DFT results

Crystal, Symmetry, System, Theory, Remark, Result, experiment
ordered Cd₀.₅Zn₀.₅O, P3m1, under biaxial strain of +1.5% in the (0001) plane, PET-MAD-S 1.6 (machine-learned potential), -, E(ε) − E(0) 2.535 meV atom⁻¹; half-trace of the in-plane stress tensor (compression negative) 1.961 GPa, -
quartz (SiO₂), P3₁21, -, PBE0@PBE, -, calculated energy gap 8.44 eV, "band gap = 9.0 eV (quartz, approximate)"
Co₄GdB₄, P4₂/nmc, -, PBE+U, -, maximum spin magnetic moment on a single atom 6.870 Bohr magnetons, -
wurtzite InP, P63mc, +4.5% uniaxial strain along [0001], r2SCAN, -, volume per atom 26.5 Å³/atom, unstrained InP (F-43m): volume = 25.41 Å³/atom (diffraction)
SnPb₄S₂Te₃, C2/m, -, PBEsol, -, volume per atom 29.9 Å³/atom, -
MoSSe, P-6m2, -0.8% biaxial strain in the (0001) plane, PBE+D3(BJ), without LO-TO splitting, highest optical phonon frequency at Γ 459 1/cm, "MoSSe (Janus 2H-type monolayer, P3m1): highest zone-centre phonon = 441 cm⁻¹ (monolayer, 298 K, Raman)"
TaCo2Al, P4/mmm, -, PBEsol, -, lowest q = 0 optical phonon frequency ν_opt (minus sign if imaginary) 143.1 1/cm, -
TaZrYLu, Pmm2, under biaxial strain of -2.25% in the (001) plane, r2SCAN, -, volume per atom 24.1 Å³/atom, -
Ti₂LaKO₆, P4/mmm, under biaxial strain of +3% in the (100) plane, LDA, -, E(ε) − E(0) 24.43 meV atom⁻¹; half-trace of the in-plane stress tensor (compression negative) 10.98 GPa, -
CuSe, Pmmn, -, r²SCAN+D3(BJ), -, electronic density of states near the Fermi level (within about 0.2 eV) 0.442 states/eV per atom; Fermi-surface average of v_F 5.272 10⁵ m/s, -
SiGa, Pm3̄m, -, LDA, -, Fermi-surface average of v_F 14.54 10⁵ m/s; energy per atom referenced to the I4̄m2 structure 138.2 meV atom⁻¹, -
AlBN₂, P3̄m1, -, rev-vdW-DF2, -, electron effective mass m* 0.83 m0, -
Ga₂Cs₂Br₃F₃, R3m, -, LDA, -, volume per atom 24.0 Å³/atom, -
SnGeSi₂O₈, Cmm2, +3.6% [100] uniaxial strain, HSE06@PBE, -, calculated E_g (direct) 4.134 eV, -
Li2NbBiO6, R-3, -1% biaxial strain in the (11-20) plane, HSE06@PBE, -, calculated E_g (direct) 3.380 eV, -
Al₆Se₅S, Cm, -, MACE-MPA-0+D3(BJ) (machine-learned potential), -, volume per atom 24.3 Å³/atom, -
GaScO₃, C2/m, -, PBEsol, -, electron effective mass m* 0.43 m0, -
MgPbSeTe, P3m1, at 4.5 GPa, LDA, -, hole effective mass m_h* harmonically averaged over directions 0.332 m0, -
L12 Pt₃Ag, -, -, PBE, doubtful: it includes the strain energy of another functional's geometry, ΔH_f 0.06 eV/atom, -
β-Ca, -, -, PBE, -, unit-cell edge length a 4.385 Å; crystal density 1.578 g/cm3; ⟨d_NN⟩ 3.798 Å, "a = 4.48 Å (β, bcc, above 443 C), density = 1.52 g/cm³ (bcc, 753 K)"
rock-salt GaN, Fm-3m, -, PBEsol, -, calculated energy gap 0.52 eV, GaN (P63mc): band gap = 3.5 eV (bulk)
MoPb2, P6222, -, r2SCAN, -, ΔH_f 0.70 eV/atom, -
ordered ZnSe₀.₅Te₀.₅, P3m1, -, GW (G0W0 from PBEsol), -, calculated E_g (direct) 1.152 eV, "ZnSe0.5Te0.5 (alloy, F-43m): band gap = 2.3 eV"
BaSrZr2O6, Pmm2, -, revTPSS, doubtful: it includes the strain energy of another functional's geometry, ΔH_f -3.30 eV/atom, -